* Ba1 Cu1 O7 P2 (P1̄), neutral oxygen vacancy (V_{O}) (site 4 of 7), 44-atom host supercell, chemical potentials taken from the elemental phases: r²SCAN formation energy 4.26 eV
* C54-TiSi2, K substituting for Ti, 12.5% K substitution: HSE06 average DOS within approximately ±0.4 eV of the Fermi level 0.311 states/eV per atom
* Ir2 La1 O14 Y5 (C2/m): PBEsol magnetization M 0.17 Bohr magnetons per atom
* Co2 Rb2 Rh1 S4 (Fmmm): PBEsol+SOC highest spin moment of any atom 1.073 μB, largest single-atom μ_orb (magnitude) 0.107 μB
* Ni7PtCu (Fmm2): r²SCAN cell volume per atom 11.3 Å³/atom
* Cd1 O3 Zn2 (I4̄m2), (100) facet, film 6.6 angstroms in thickness: WC VBM depth below vacuum 5.34 eV
* ordered Hf₀.₇₅Zr₀.₂₅O₂ (Pm), nitrogen at the oxygen position (N_{O}) (site 2 of 8), 1-in-16 replacement: r²SCAN substitution energy 5.15 eV
* H4 Pt1 Sr1 (Immm): r²SCAN calculated E_g^dir 2.300 eV
* h-BN (P6₃/mmc): HSE06 calculated E_g 5.49 eV [lab value: optical gap 5.9 eV (hexagonal (hBN), electron energy loss spectroscopy)]
* Cr1 Fe1 Si2 Y1 (I4̄m2): WC average DOS within approximately ±0.2 eV of the Fermi level 0.679 states/eV per atom, spin polarization near E_F -10.72 %, highest spin moment of any atom 1.707 μB
* ordered Cs₀.₆Li₀.₄Br (Cm), selenium at the bromine position (Se_{Br}) (3-fold site), 1-in-15 replacement: HSE06 calculated maximum gap around the Fermi energy 2.804 eV, calculated E_LUMO − E_HOMO 1.700 eV, M_tot per cell 1 μB, highest spin moment of any atom 0.586 μB
* Ru1 Sn2 (I4/mcm), (100) facet, film 9.5 angstroms in thickness: PET-MAD-S 1.6 (machine-learned potential) surface formation energy 1.12 J/m²
* Cd1 S1 (R3m), (112̄0) facet, film 10.3 angstroms in thickness: HSE06 VBM depth below vacuum 6.62 eV [lab value: Cd1 S1 (P63mc): ionisation energy 7.26 eV (photoemission)]
* Ba5 La3 S8 (R3̄m), bromine at the sulfur position (Br_{S}) (next to 4 Ba and 2 La), 1-in-16 replacement: BLYP average DOS within approximately ±0.4 eV of the Fermi level 0.418 states/eV per atom
* Ca1 Pd1 Si1 (P2₁/c), indium at the palladium position (In_{Pd}), 1-in-8 replacement: r²SCAN a-axis length 5.893 Å, unit-cell edge length b 5.732 Å, c lattice constant 7.859 Å, average distance from the impurity site to the 3 nearest atoms 2.657 Å, atomic volume change ΔΩ/Ω_0 1.884 %
* Bi1 In1 Mg1 (Pnma), (010) facet, film 10.0 angstroms in thickness: r²SCAN calculated E_g 0.00 eV